Computed values

compound & symmetry & case & measured & method & remark & result \\
\hline
NiSrGe$_3$ & I4mm, no. 107 & substitutional Co impurity at the Ni site (CoNi), on 1 of 5 sublattice sites & - & r2SCAN meta-GGA & - & density of states within about 0.4 eV of the Fermi level 0.339 states/eV per atom \\
Al$_2$GaCuRh$_2$Hf$_3$ & Cm, no. 8 & substitutional Ge impurity at the Al site (GeAl), on 1 of 6 sublattice sites & - & PET-MAD-S 1.6 (machine-learned potential) & - & substitution energy 0.19 eV \\
NbTaSc$_2$O$_8$ & I$\bar{4}$, no. 82 & - & - & AK13 & - & hole mass (harmonic mean over directions) 2.072 m_e \\
HgMgTeSe & Pm, no. 6 & - & - & HSE12s & doubtful: it includes the strain energy of another functional's geometry & energy of mixing from MgHgTe2 and MgHgSe2 in the Pmn21 structure 16.82 meV/atom \\
Co$_5$Cr & Cm, no. 8 & - & - & DFT (PBEsol) & doubtful & lattice constant a 8.956 Å; lattice constant b 2.461 Å; lattice constant c 5.778 Å; density 9.328 g/cm³; mean distance to the nearest neighbour 2.416 Å; β of the conventional cell 104.3 ° \\
rock salt gallium nitride & Fm$\bar{3}$m, no. 225 & substitutional B impurity at the Ga site (BGa), on 1 of 27 sublattice sites & undoped GaN (P63mc): band gap 3.34 eV & PBEsol0 & - & calculated widest gap near the Fermi level 2.670 eV; calculated gap between filled and empty levels 2.670 eV \\
GaRhLa & P4/nmm, no. 129 & substitutional Pb impurity at the Ga site (PbGa), on 1 of 8 sublattice sites & - & HSE06 hybrid DFT & - & substitution energy 0.64 eV \\
CdSnSiO5 & C2/c & In substituting for Si, 1 in 4 & - & r2SCAN meta-GGA & - & net spin moment of the cell 1 μB; largest spin moment on one atom 0.270 μB \\